DFT results

Calculations on Ca$_{3}$SiSe (Imma, No. 74) (-3% biaxial strain in the (001) plane, other dimensions held) with GGA-PBEsol yield a hole mass (harmonic mean over directions) of 0.559 m_e, an energy relative to the unstrained cell of 12.89 meV/atom and a mean in-plane stress, positive in tension of -2.458 GPa. With DFT-LDA, we obtain for Sr$_{3}$ZrTi$_{2}$O$_{9}$ (Cmmm, No. 65) (-0.75% biaxial strain in the (001) plane) (remark: doubtful) a hole mass (harmonic mean over directions) of 1.198 m_e. With r²SCAN, we obtain for PbFCl-type CaFCl a hole mass (harmonic mean over directions) of 7.045 m_e. With GGA-PBE, we obtain for In$_{2}$Hf$_{2}$O$_{7}$ (C2/m, No. 12) (at 5 GPa) (remark: doubtful) a hole mass (harmonic mean over directions) of 2.285 m_e. With GGA-PBE, we obtain for Cd$_{4}$Mg$_{2}$S$_{3}$Se$_{3}$ (P3m1, No. 156) a hole mass (harmonic mean over directions) of 0.399 m_e. With non-SCC DFTB+LJ (tight binding), we obtain for h-BN (+0.75% shear strain between [11-20] and [1-100]) (remark: doubtful) a hole mass (harmonic mean over directions) of 0.951 m_e. With GLLB-SC, we obtain for γ-Ge$_{3}$N$_{4}$ (remark: doubtful) a hole mass (harmonic mean over directions) of 1.077 m_e. With GGA-PBEsol, we obtain for ordered Sc$_{0.5}$In$_{0.5}$N (C2/m, No. 12) (-1.6% biaxial strain in the (001) plane) a hole mass (harmonic mean over directions) of 0.751 m_e, an energy relative to the unstrained cell of 8.366 meV/atom and a mean in-plane stress, positive in tension of -6.967 GPa. Calculations on K2Na2OBr2 (I4/mmm) with DFT-LDA (remark: doubtful) yield a hole mass (harmonic mean over directions) of 1.328 m_e. Calculations on 2H-WSe$_{2}$ (+3% shear strain between [1-100] and [0001]) with GFN1-xTB (tight binding) yield a hole mass (harmonic mean over directions) of 0.772 m_e, an energy relative to the unstrained cell of 0.871 meV/atom and a shear stress of 0.469 GPa. When WSe2 (single layer, P63/mmc) is measured, the hole mass is 0.54 m_e (monolayer, film, ARPES). Calculations on ScInO3 (Cm) with DFT-LDA yield a hole mass (harmonic mean over directions) of 3.037 m_e. With TPSS, we obtain for ordered Ge$_{0.25}$Si$_{0.75}$ (P3m1, No. 156) (at 0.5 GPa) a hole mass (harmonic mean over directions) of 0.215 m_e. With rVV10, we obtain for TiCoCl$_{6}$ (R3, No. 146) (remark: doubtful) a hole mass (harmonic mean over directions) of 5.088 m_e. Calculations on HfSi$_{2}$N$_{4}$ (R3m, No. 160) with GFN1-xTB (tight binding) (remark: doubtful) yield a hole mass (harmonic mean over directions) of 2.100 m_e. Calculations on AgCuBr2 (P3m1) with PW91 yield a hole mass (harmonic mean over directions) of 0.520 m_e. Calculations on CaZnO2 (I41/amd) with GGA-PBEsol (remark: doubtful) yield a hole mass (harmonic mean over directions) of 1.152 m_e. Calculations on BaAl$_{2}$HfO$_{6}$ (R32, No. 155) with GGA-PBEsol yield a hole mass (harmonic mean over directions) of 1.044 m_e. Calculations on AgAu$_{3}$O$_{2}$ (R-3m, No. 166) with GGA-PBEsol yield a hole mass (harmonic mean over directions) of 0.294 m_e. With r²SCAN, we obtain for TiC$_{3}$O$_{8}$ (C2, No. 5) (remark: doubtful) a hole mass (harmonic mean over directions) of 3.457 m_e. With GGA-PBE, we obtain for KBiHf$_{2}$O$_{6}$ (P4/mmm, No. 123) (remark: doubtful) a hole mass (harmonic mean over directions) of 1.741 m_e. Calculations on ZrCoP (F-43m, No. 216) with WC yield a hole mass (harmonic mean over directions) of 1.212 m_e, a shear modulus (Hill average) of 89.53 GPa, a Young's modulus (Hill average) of 230.8 GPa, an elastic constant C11 of 317.1 GPa and an elastic constant C12 of 115.1 GPa. Calculations on ScPb2SbO6 (P4/mmm) (-2% uniaxial strain along [110]) with optB88-vdW yield a hole mass (harmonic mean over directions) of 0.553 m_e. Calculations on Pb$_{2}$ZrSnO$_{6}$ (R3m, No. 160) (-0.8% biaxial strain in the (0001) plane) with DFT-LDA yield a hole mass (harmonic mean over directions) of 0.804 m_e, an energy relative to the unstrained cell of 1.752 meV/atom and a mean in-plane stress, positive in tension of -2.300 GPa. With DFT-LDA, we obtain for ordered SnS$_{1.75}$Se$_{0.25}$ (R3m, No. 160) (-2.4% biaxial strain in the (10-10) plane) (remark: doubtful) a hole mass (harmonic mean over directions) of 0.693 m_e. With GGA-PBE, we obtain for Ba$_{2}$BiTaO$_{6}$ (Fm-3m, No. 225) (on the lattice of Pb2BiTaO6) a hole mass (harmonic mean over directions) of 0.346 m_e. With r²SCAN, we obtain for Tl2SrPbI6 (C2/m) (-3% biaxial strain in the (001) plane) (remark: doubtful) a hole mass (harmonic mean over directions) of 0.661 m_e. Calculations on ordered Ge$_{1.5}$Si$_{1.5}$N$_{4}$ (R3, No. 146) (-4.5% biaxial strain in the (0001) plane, other dimensions held) with GGA-PBE (remark: doubtful) yield a hole mass (harmonic mean over directions) of 1.291 m_e. With DFT-LDA, we obtain for rock-salt CsF (at 1 GPa) a hole mass (harmonic mean over directions) of 1.683 m_e. Calculations on BaPbZr2O6 (Pmm2) with DFT-LDA (remark: doubtful) yield a hole mass (harmonic mean over directions) of 1.677 m_e. With GGA-PBEsol, we obtain for Sc2SnHfO6 (R-3) (at 3 GPa) (remark: doubtful) a hole mass (harmonic mean over directions) of 1.595 m_e. Calculations on ordered Hf$_{0.75}$Zr$_{0.25}$O$_{2}$ (Pmm2, No. 25) (+2.25% biaxial strain in the (100) plane, other dimensions held) with WC yield a hole mass (harmonic mean over directions) of 1.226 m_e. With GGA-PBE, we obtain for YVN$_{2}$Br$_{2}$ (R3m, No. 160) a hole mass (harmonic mean over directions) of 1.790 m_e.